We ran PBEsol on 4H-ZnS (P63mc) (-1.2% uniaxial strain along [11-20]) (remark: without LO-TO splitting) and found that its ω_max(Γ) is 339 cm⁻¹. Experiment gives unstrained ZnS (F-43m) a highest zone-centre phonon of 278 cm⁻¹ (at 16 K, by Raman scattering).
When Ga₃AlAsSb₃ (Pmm2) (biaxially strained by -2.4% in the (100) plane) is calculated with PBEsol (remark: without LO-TO splitting), the ω_max(Γ) is 340 cm⁻¹.
When Sr₃Sc₂O₅Se (P4/mmm) (constrained to the Sr₃Sc₂O₅Te lattice) is calculated with r2SCAN (remark: without LO-TO splitting), the ω_max(Γ) is 725 cm⁻¹.
We ran PET-OMAD-S (machine-learned potential) on SrMgZnAl (F-43m) (at a pressure of 1.5 GPa) (remark: without LO-TO splitting) and found that its ω_max(Γ) is 230 cm⁻¹.
We ran MACE-MPA-0 (machine-learned potential) on PbCdSn₂Se₄ (P2/m) (remark: without LO-TO splitting) and found that its ω_max(Γ) is 145 cm⁻¹.
We ran SG4 on RbNaMg₂Bi₂ (P4mm) (remark: without LO-TO splitting) and found that its ω_max(Γ) is 252 cm⁻¹.
When SrCdSn (P6₃mc) is calculated with PET-OMat-S (machine-learned potential) (remark: without LO-TO splitting), the ω_max(Γ) is 140 cm⁻¹.
We ran SevenNet-0 (machine-learned potential) on Mg₂ZrPd (P4/mmm) (remark: doubtful: it relaxed to a cell whose proportions differ from the given one's by over 8%; without LO-TO splitting) and found that its ω_max(Γ) is 270 cm⁻¹.
We ran PET-OMat-S (machine-learned potential) on Sc₃Ni₂Ga (P4/mmm) (remark: without LO-TO splitting) and found that its ω_max(Γ) is 258 cm⁻¹.
When InHgBi2As2 (Pm) is calculated with PBEsol (remark: without LO-TO splitting), the ω_max(Γ) is 151 cm⁻¹.
We ran r2SCAN on Mg₂Hg₄Se₅S (Cm) (biaxially strained by +1.5% in the (100) plane) (remark: without LO-TO splitting) and found that its ω_max(Γ) is 330 cm⁻¹.
When Sc₂N (I4₁/amd) is calculated with r2SCAN (remark: without LO-TO splitting), the ω_max(Γ) is 471 cm⁻¹.